First-principles data

DFT-PBEsol predicts that RuPdGe in P4/nmm (remark: doubtful) has a largest on-site spin moment of 0.264 Bohr magnetons.
DFT-r2SCAN predicts that Ti2Ni2InP in R3m has an elastic tensor component C33 of 250.5 GPa and an elastic tensor component C44 of 77.55 GPa.
DFT-PBEsol gives cadmium metaarsenate (CdAs2O6) in P-31m a formation energy of -1.2 eV/atom.
revTPSS predicts that Mg2ZnO3 in P-3m1 has a cell volume per atom of 10 A^3/atom.
LDA (VWN) predicts that Ta4WTiC6 in C2/m ((100)-plane biaxial strain: +2.4%) has a N(E) within ~0.4 eV of E_F of 0.348 states/eV per atom.
PW91 gives InAlO3 in Cm (remark: doubtful: it includes the strain energy of another functional's geometry) a formation energy of -2.2 eV/atom.
DFT-r2SCAN gives C54 titanium disilicide in Fddd a N(E) within ~0.2 eV of E_F of 0.342 states/eV per atom and a T_m of 1724 K. When TiSi2 (Fddd) is measured, the melting point is 1540 °C (approximate).
PET-OMAD-S (machine-learned potential) gives an isolated sheet of ordered WS1.5Se0.5 (under an in-plane biaxial strain of +2%) an E_strained − E_unstrained of 12.42 meV atom⁻¹ and a mean normal membrane stress (tension positive) of 3.324 N/m.
rev-vdW-DF2 predicts that TiHf3Se2Te6 in P3m1 has a theoretical density of 7.399 g/cc, an average nearest-neighbor distance of 2.803 Å, a unit cell dimension a of 3.798 Å, a unit-cell parameter c of 27.07 Å and an average distance from the Ti site to its 6 nearest neighbors of 2.734 Å.
DFT-PBEsol predicts that 39R-SiC in R3m (+1.5% uniaxial strain along [0001]) has an average electron effective mass of 0.49 m₀. Experimentally, unstrained SiC (phase not stated) has an electron mass of 0.6 m_e.
rSCAN gives MgZn4S3Se2 in R3m a calculated E_g (direct) of 2.285 eV.
MACE-MPA-0 (machine-learned potential) gives sulphur (S) in P3121 (remark: doubtful: it relaxed to a cell whose proportions differ from the given one's by over 8%) a min. optical phonon freq. at Γ (imag. as negative) of 70.02 cm^-1.
PET-MAD-S 1.6+D3(BJ) (machine-learned potential) predicts that cubic strontium titanium oxide has a polycrystalline shear modulus in the Voigt-Reuss-Hill approximation of 118.0 GPa, a VRH Young's modulus of 290.3 GPa, an elastic tensor component C11 of 341.7 GPa, an elastic tensor component C12 of 98.09 GPa and an elastic tensor component C44 of 115.5 GPa. Experiment gives SrTiO3 (Pm-3m) a shear modulus of 116.8 GPa, a Young's modulus of 267 GPa, a C11 of 319 GPa (cubic perovskite, 298 K), a C12 of 102.5 GPa (single crystal, 293 K, ultrasonic) and a C44 of 121.5 GPa (single crystal, 300 K).
HSEsol gives cubic SrVO3 (ferromagnetic) (remark: doubtful) a net magnetic moment μ of 0.2 μB per atom.
DFT-PBE gives CuAl7 in C2/m (pressure: 1.5 GPa) a N(E) within ~0.2 eV of E_F of 0.370 states/eV per atom.
DFT-PBEsol predicts that WC-type molybdenum mononitride has a min. optical phonon freq. at Γ (imag. as negative) of 502.7 cm^-1.
DFT-PBEsol predicts that B2 cobalt monosilicide has a formation energy of -0.5 eV/atom. In experiments on CoSi (cubic, P213), the formation enthalpy is -100.5 kJ/mol.
PET-OMAD-S (machine-learned potential) gives rutile tungsten dioxide ((001)-plane biaxial strain: +2.4%) an E_strained − E_unstrained of 23.68 meV atom⁻¹ and an average in-plane stress (tensile positive) of 14.32 GPa.
DFT-PBEsol predicts that HfVO4 in Cmmm (uniaxial [100] strain of +1.6%, laterally clamped) has a N(E) within ~0.2 eV of E_F of 0.600 states/eV per atom, a spin polarization around the Fermi energy of 100 %, a largest on-site spin moment of 1.026 Bohr magnetons and a uniaxial stress (tension positive) of 6.833 GPa.
DFT-PBE predicts that ordered Ge1.5Si1.5N4 in Cc has an average electron effective mass of 0.37 m₀.
PET-OMat-S (machine-learned potential) gives La3TiAl2O9 in P4/mmm (uniaxial strain ∥ [110]: -1%) an E_strained − E_unstrained of 0.984 meV atom⁻¹ and a uniaxial stress (tension positive) of -2.755 GPa.
revTPSS gives FeCo in R-3m a net magnetic moment μ of 2.2 μB per atom. In experiments on FeCo (ordered CsCl type, Pm-3m), the saturation moment per atom is 2.5 μB (298 K, atomically ordered, approximate value).
RPBE predicts that MgZn2Se3 in Imm2 (uniaxial strain ∥ [001]: +1.5%) has a directionally averaged hole effective mass (harmonic mean) of 0.340 m₀, an E_strained − E_unstrained of 0.722 meV atom⁻¹ and a uniaxial stress (tension positive) of 0.602 GPa.
PET-OMAD-S (machine-learned potential) gives Sr3SiS in P3m1 (pressure: 4 GPa) a cell volume per atom of 28 A^3/atom.
PET-MAD-S 1.6 (machine-learned potential) gives vanadium trioxide (V2O3) in R-3m a cell volume per atom of 18 A^3/atom. In experiments on V2O3 (R-3c), the volume is 9.86 Å³/atom (diffraction).
PBE+D3(BJ) gives Ga8Te3Se3S2 in Cm (uniaxial [010] strain of +4.5%, laterally clamped) an average nearest-neighbor distance of 2.485 Å, a distance from tellurium to the closest atom in its first coordination shell of 2.657 Å and a largest Te–ligand distance in the first coordination shell of 2.677 Å.
PET-MAD-S 1.6 (machine-learned potential) predicts that Ru3Rh in P-6m2 has a formation energy of 0.0 eV/atom.
PBEsol+D3(BJ) predicts that Zn2GaAl3O8 in Cm has an average electron effective mass of 0.29 m₀.
PW91 gives B1 zirconium mononitride a cell volume per atom of 12 A^3/atom. When ZrN (Fm-3m) is measured, the volume is 11.99 Å³/atom (diffraction).
DFT-PBEsol predicts that a sheet of Mo2S3Se (remark: doubtful) has an EA of 4.2 eV.
DFT-PBEsol predicts that CoNiAl3 in R3m (-3% (0001) biaxial strain, out-of-plane dimension fixed) has an average nearest-neighbor distance of 2.458 Å, a distance from cobalt to the closest atom in its first coordination shell of 2.410 Å and a largest Co–ligand distance in the first coordination shell of 2.645 Å.
DFT-PBEsol gives an isolated sheet of AlPSe2Te2 (fixed AlVSe2Te2 cell) an average nearest-neighbor distance of 2.543 Å, a separation of the outermost nuclei along the surface normal of 3.468 Å and an average distance from the P site to its 6 nearest neighbors of 2.601 Å.